Computed values

Calculations on HfZrS4 (C2/m) with PBE+D3(BJ) yield a mean atomic volume of 22 Å3/atom. With DFT (PBE), we obtain for the zirconium platinum silicide ZrPtSi (#62) a mean atomic volume of 17 Å3/atom. When it is measured, the volume is 16.17 Å³/atom (295 K, diffraction). With PET-OMat-S (machine-learned potential), we obtain for the hafnium tin selenide HfSnSe₄ (#88) a mean atomic volume of 25 Å3/atom. Calculations on Al (Fm-3m) with MEAM (force field) yield a mean atomic volume of 17 Å3/atom. Experiment gives it a volume of 16.41 Å³/atom (diffraction).